Computed values

We ran MACE-MPA-0 (machine-learned potential) on ZnAsP (I212121) and found that its V/N is 21.0 Å³/atom.
When Mg3Ag2In (P4/mmm) is calculated with PBEsol, the K0 is 61 GPa.
When CsLiS (P-6m2) is calculated with PBEsol, the E_f is -1.16 eV atom⁻¹.
We ran r2SCAN on Hf2ZnN (P63/mmc) (at 1.5 GPa) (remark: without LO-TO splitting) and found that its ω_max(Γ) is 548 cm⁻¹.
In the lab, PdMgF6 (R-3) shows a volume of 12.06 Å³/atom (diffraction). When PdMgF6 (R-3) is calculated with PET-OMAD-S (machine-learned potential), the V/N is 12.3 Å³/atom.
Measurements on Ba3In2O6 (I4/mmm) find a volume of 17.33 Å³/atom (diffraction). We ran MS1 on Ba3In2O6 (I4/mmm) and found that its V/N is 17.6 Å³/atom.
When Hg6S2Te3Se (P1) is calculated with HSE06, the V/N is 31.1 Å³/atom.
When Ba3Hf2ZrO9 (P-3m1) is calculated with r2SCAN, the V/N is 14.7 Å³/atom.